First-principles data

When Ba1 Ca1 O9 P2 V1 [P21/c, no. 14] is calculated with r2SCAN+U, the volume per atom is 13.1 Å³/atom. As measured, it has a volume of 13.03 Å³/atom (diffraction).
When FeCu3Al6 [P3m1] is calculated with DFT (r2SCAN), the volume per atom is 14.3 Å³/atom.
We ran DFT (r2SCAN) on In5 Mg3 [I4/mmm, no. 139] and found that its volume per atom is 23.5 Å³/atom.
We ran r2SCAN+rVV10 on V2O3(SeO4)2 [C2/c] and found that its volume per atom is 12.6 Å³/atom.
When Ge1 Sb4 Se7 [P-3m1, no. 164] is calculated with vdW-DF-cx, the volume per atom is 25.7 Å³/atom.
When Ba1 C1 Mn1 [P4/nmm, no. 129] is calculated with r2SCAN+rVV10, the volume per atom is 20.4 Å³/atom.
We ran DFT (r2SCAN) on Ga2 Ni3 Sc1 [P63/mmc, no. 194] and found that its volume per atom is 13.4 Å³/atom.
When Fe9 Ga7 O24 [P1, no. 1] is calculated with DFT (r2SCAN), the volume per atom is 10.4 Å³/atom.
When Ca1 O3 [Aea2, no. 41] is calculated with DFT (r2SCAN), the volume per atom is 12.1 Å³/atom.
When Co1 P1 Pd1 [P4/nmm, no. 129] is calculated with DFT (r2SCAN), the volume per atom is 12.4 Å³/atom.
We ran DFT (r2SCAN) on Au17 La2 [R-3m, no. 166] and found that its volume per atom is 19.8 Å³/atom.
We ran optB86b-vdW on Ge1 In2 Se4 [C2/c, no. 15] and found that its volume per atom is 25.0 Å³/atom.